Task: estimate the DFT-PBE result for TiS [P63/mmc] (+1.6% uniaxial strain along [0001], other dimensions held).
Answer: density of states within about 0.2 eV of the Fermi level 0.532 states/eV per atom

Task: estimate the DFT-PBEsol result for MnFe [P4/nmm] (+0.75% biaxial strain in the (001) plane).
Answer: density of states within about 0.2 eV of the Fermi level 1.338 states/eV per atom, mean Fermi velocity 1.900 10⁵ m/s, spin polarisation near the Fermi level 49.60 %, largest spin moment on one atom 2.189 μB, energy relative to the unstrained cell 0.939 meV/atom and mean in-plane stress, positive in tension 1.857 GPa

Q: What does DFT (LDA) give for B20 NiSi [P213]?
A: The density of states within about 0.2 eV of the Fermi level is 0.341 states/eV per atom.

Task: estimate the PBE+rVV10L result for CdI2-type vanadium ditelluride.
Answer: density of states within about 0.2 eV of the Fermi level 0.673 states/eV per atom, mean Fermi velocity 3.264 10⁵ m/s, spin polarisation near the Fermi level 2.00 % and largest spin moment on one atom 0.726 μB

Q: What does AM05 give for monoclinic NiPtGeSi [Pm]?
A: The density of states within about 0.2 eV of the Fermi level is 0.271 states/eV per atom.

Task: estimate the revPBE result for Cr3Si-type trimolybdenum silicide.
Answer: density of states within about 0.2 eV of the Fermi level 0.448 states/eV per atom

Task: estimate the DFT (LDA) result for a sheet of PdTaNbSe6 (on the lattice of PdTaNbS6) (remark: doubtful).
Answer: density of states within about 0.2 eV of the Fermi level 0.186 states/eV per atom

Q: What does PBE+D3(BJ) give for trigonal ReSSe [P-3m1]?
A: The density of states within about 0.2 eV of the Fermi level is 0.640 states/eV per atom, the shear modulus (Hill average) is 30.52 GPa, the Young's modulus (Hill average) is 77.30 GPa, the elastic constant C11 is 125.7 GPa, the elastic constant C12 is 4.48 GPa and the elastic constant C13 is 40.96 GPa.

Task: estimate the DFT-PBEsol result for PtAu [P-6m2] (+2.25% biaxial strain in the (0001) plane, other dimensions held) (remark: doubtful).
Answer: density of states within about 0.2 eV of the Fermi level 0.571 states/eV per atom

Task: estimate the DFT-PBE result for SnReSe4 [P-6m2] (+1.6% biaxial strain in the (0001) plane, other dimensions held).
Answer: density of states within about 0.2 eV of the Fermi level 0.493 states/eV per atom

Task: estimate the PBE+D3(BJ) result for Ca2InSb [Amm2].
Answer: density of states within about 0.2 eV of the Fermi level 0.670 states/eV per atom and mean Fermi velocity 3.642 10⁵ m/s

Task: estimate the GFN1-xTB (tight binding) result for rhombohedral PbSi3CGe3 [R3m].
Answer: density of states within about 0.2 eV of the Fermi level 0.221 states/eV per atom

Task: estimate the DFT-PBEsol result for ZrSi3C2Ge2 [Amm2] (at 10 GPa).
Answer: density of states within about 0.2 eV of the Fermi level 0.464 states/eV per atom

Q: What does revPBE give for orthorhombic RhCo3 [Cmmm] (+1.6% biaxial strain in the (010) plane, other dimensions held)?
A: The density of states within about 0.2 eV of the Fermi level is 1.311 states/eV per atom, the spin polarisation near the Fermi level is -62.50 % and the largest spin moment on one atom is 1.856 μB.

Q: What does BLYP give for Ti3WIrCu5 [Amm2] (at 8 GPa)?
A: The density of states within about 0.2 eV of the Fermi level is 0.785 states/eV per atom.

Task: estimate the rev-vdW-DF2 result for tetragonal SnCd3Se2Te2 [P4mm] (+0.8% uniaxial strain along [110]).
Answer: density of states within about 0.2 eV of the Fermi level 0.267 states/eV per atom, energy relative to the unstrained cell 0.341 meV/atom and uniaxial stress, positive in tension 0.649 GPa

Task: estimate the vdW-DF-C09 result for trigonal niobium disulfide [P-3m1].
Answer: density of states within about 0.2 eV of the Fermi level 0.553 states/eV per atom and mean Fermi velocity 4.766 10⁵ m/s

Task: estimate the DFT-PBEsol result for trigonal Sn3SSe5 [P3m1] (on the lattice of Pt3SSe5).
Answer: density of states within about 0.2 eV of the Fermi level 0.281 states/eV per atom

Q: What does DFT-r2SCAN give for cubic zirconium nitride?
A: The density of states within about 0.2 eV of the Fermi level is 0.327 states/eV per atom, the mean Fermi velocity is 10.41 10⁵ m/s, the Drude plasma energy (mean over directions) is 8.873 eV and the resistivity times mean free path, ρλ (mean over directions) is 6.692 10⁻¹⁶ Ω m².
As measured, ZrN (Fm-3m) has a plasma energy of 7.66 eV (film, 295 K, Drude-Lorentz fit to published optical spectra).

Task: estimate the DFT-PBEsol result for a sheet of HfTaS2Te2 (-0.5% biaxial strain in its plane).
Answer: density of states within about 0.2 eV of the Fermi level 0.520 states/eV per atom, energy relative to the unstrained cell 0.628 meV/atom and mean in-plane stress, positive in tension -0.375 N/m

Task: estimate the DFT-PBE result for Ge3C [C2/m] (+2% biaxial strain in the (010) plane, other dimensions held).
Answer: density of states within about 0.2 eV of the Fermi level 0.092 states/eV per atom, energy relative to the unstrained cell 9.104 meV/atom and mean in-plane stress, positive in tension 3.927 GPa

Task: estimate the DFT-PBE result for rhombohedral RuIrSi4 [R-3m] (remark: doubtful).
Answer: density of states within about 0.2 eV of the Fermi level 0.550 states/eV per atom

Task: estimate the DFT (LDA) result for trigonal Sb3In2 [P-3m1].
Answer: density of states within about 0.2 eV of the Fermi level 0.486 states/eV per atom

Task: estimate the DFT-PBE result for cubic tungsten [Im-3m].
Answer: density of states within about 0.2 eV of the Fermi level 0.460 states/eV per atom, mean Fermi velocity 8.001 10⁵ m/s, shear modulus (Hill average) 148.7 GPa, Young's modulus (Hill average) 383.7 GPa, elastic constant C11 514.0 GPa and elastic constant C12 200.1 GPa
In experiments on W (Im-3m), the shear modulus is 150 GPa, the Young's modulus is 410 GPa (bcc, 293 K), the C11 is 501 GPa (cubic, single crystal, 293 K) and the C12 is 204.4 GPa (bcc, 298 K).

Q: What does revPBE give for LuTaSe4 [P-4m2] (remark: doubtful)?
A: The density of states within about 0.2 eV of the Fermi level is 0.129 states/eV per atom.

Task: estimate the DFT-PBE result for rhombohedral VNbCN [R3m].
Answer: density of states within about 0.2 eV of the Fermi level 0.441 states/eV per atom and mean Fermi velocity 4.476 10⁵ m/s

Task: estimate the optB88-vdW result for monoclinic HfPtSe4 [P2/m] (at 8 GPa) (remark: doubtful).
Answer: density of states within about 0.2 eV of the Fermi level 0.117 states/eV per atom

Q: What does DFT-PBE give for WVS2Se2 [P-6m2]?
A: The density of states within about 0.2 eV of the Fermi level is 0.185 states/eV per atom, the spin polarisation near the Fermi level is -10.80 % and the largest spin moment on one atom is 1.153 μB.

Task: estimate the RPBE result for antiperovskite Lu3InN [Pm-3m].
Answer: density of states within about 0.2 eV of the Fermi level 0.352 states/eV per atom

Task: estimate the r²SCAN+D3(BJ) result for cubic K2CuGaCl6 [Fm-3m] (remark: doubtful).
Answer: density of states within about 0.2 eV of the Fermi level 0.051 states/eV per atom

Q: What does WC give for monoclinic TaMoCo3Ni3 [Pm] (-2.25% biaxial strain in the (001) plane) (remark: doubtful)?
A: The density of states within about 0.2 eV of the Fermi level is 0.646 states/eV per atom.

Task: estimate the DFT-PBE result for orthorhombic TiTaSi4 [F222] (at 4 GPa).
Answer: density of states within about 0.2 eV of the Fermi level 0.255 states/eV per atom